TaNbRu5Pt in Pmm2, orthorhombic by DFT (PBE) -> density of states within about 0.2 eV of the Fermi level 0.962 states/eV per atom
Na2V2O3S3 in R3, rhombohedral, on the lattice of Na2Ta2O3S3 by DFT (PBE) (remark: doubtful) -> magnetic moment 0.24 μB per atom
HfZrGe2O8 in P-4m2, tetragonal by DFT (PBE) -> electron effective mass 0.25 electron masses
rutile stannic oxide in P42/mnm, tetragonal by DFT (PBE) -> volume 12.6 Å³ per atom; vs observed: volume = 11.91 Å³/atom (diffraction)
γ-silicon nitride by DFT (PBE) (remark: without LO-TO splitting) -> highest zone-center phonon 937 cm⁻¹; vs observed: Si3N4 (P63/m): highest zone-centre phonon = 1047 cm⁻¹ (Raman)
In4PO4I in C2/m, monoclinic by r2SCAN meta-GGA -> density of states within about 0.2 eV of the Fermi level 0.260 states/eV per atom
Sn4Se5S3 in Cm, monoclinic by LAK (remark: doubtful) -> hole mass (harmonic mean over directions) 0.709 m_e
GaAl7P8 in Pm, monoclinic, +2% uniaxial strain along [010], other dimensions held by r2SCAN meta-GGA -> theoretical band gap 1.98 eV
NaCl-type boron arsenide by DFT (PBEsol) -> density 5.948 g/cm³, mean distance to the nearest neighbour 2.287 Å, lattice constant a 4.575 Å, mean distance from the B site to its 6 nearest neighbours 2.287 Å; vs observed: BAs (zincblende, F-43m): density = 5.22 g/cm³ (300 K)
WMoN2 in Pmm2, orthorhombic by DFT (PBEsol) -> lattice constant a 2.843 Å, lattice constant b 2.852 Å, lattice constant c 4.935 Å, density 12.78 g/cm³, mean distance to the nearest neighbour 2.159 Å
Pd2CoAl in P3m1, trigonal, at 2.5 GPa by SCAN -> magnetic moment 0.47 μB per atom
Ga2AlPAs2 in Cm, monoclinic, -1% biaxial strain in the (001) plane by DFT (PBEsol) -> lattice constant a 12.98 Å, lattice constant b 3.916 Å, lattice constant c 5.629 Å, density 4.449 g/cm³, mean distance to the nearest neighbour 2.383 Å, shortest distance from Ga to its first shell of neighbours 2.353 Å
HfTiIr2Si4 in Pm, -2% uniaxial strain along [010] by PET-MAD-S 1.6 (machine-learned potential) -> volume 14.7 Å³ per atom
Pd3PtSe4S4 in P-1, triclinic, +1.5% biaxial strain in the (001) plane by HSE06 hybrid DFT (remark: doubtful: so small a gap may close between the k-points) -> theoretical band gap 0.03 eV
RbO3Cl in R3m, rhombohedral, +0.8% uniaxial strain along [1-100] by DFT (PBE) -> static dielectric constant 5.7
NaSr2SiBr in P4mm, tetragonal, on the lattice of NaSr2SiI by DFT-LDA -> density of states within about 0.2 eV of the Fermi level 0.195 states/eV per atom
manganese disulfide in Pnnm, orthorhombic, +0.75% uniaxial strain along [100] by AM05 -> density of states within about 0.2 eV of the Fermi level 0.280 states/eV per atom, largest spin moment on one atom 1.086 μB, energy relative to the unstrained cell 0.536 meV/atom, uniaxial stress, positive in tension 1.906 GPa; vs observed: unstrained MnS2 (Pa-3): ordered moment = 5 μB (for Mn, 4.2 K)
rock-salt lanthanum nitride, +3% biaxial strain in the (001) plane by DFT (PBEsol) -> density 6.751 g/cm³, mean distance to the nearest neighbour 2.571 Å, shortest distance from La to its first shell of neighbours 2.571 Å, longest distance from La to its first shell of neighbours 2.704 Å, strain normal to the (001) plane -2.062 %; vs observed: unstrained LaN (Fm-3m): density = 6.73 g/cm³
AlCu in R-3m, rhombohedral by DFT (PBE) -> density of states within about 0.2 eV of the Fermi level 0.314 states/eV per atom, mean Fermi velocity 9.640 10⁵ m/s, energy relative to the P-1 structure 100.6 meV/atom
lanthanum nickel borocarbide in I4/mmm, tetragonal by DFT (PBEsol) -> density 7.050 g/cm³, mean distance to the nearest neighbour 1.886 Å, lattice constant a 3.746 Å, lattice constant c 9.732 Å, mean distance from the La site to its 4 nearest neighbours 2.649 Å; vs observed: a = 3.793 Å (298 K)
InGaAlN3 in P3m1, at 3 GPa by PET-OMat-S (machine-learned potential) -> volume 12.5 Å³ per atom
Sc3V3N8 in P-6, hexagonal by PET-OMat-S (machine-learned potential) -> lowest optical phonon at the zone centre (negative if imaginary) 75.91 cm⁻¹
TiTaSi4 in Amm2, orthorhombic, -0.75% biaxial strain in the (001) plane by DFT (PBEsol) -> volume 14.1 Å³ per atom
SRO in P4/mbm, tetragonal by SCAN (remark: doubtful: it includes the strain energy of another functional's geometry) -> formation energy -2.12 eV per atom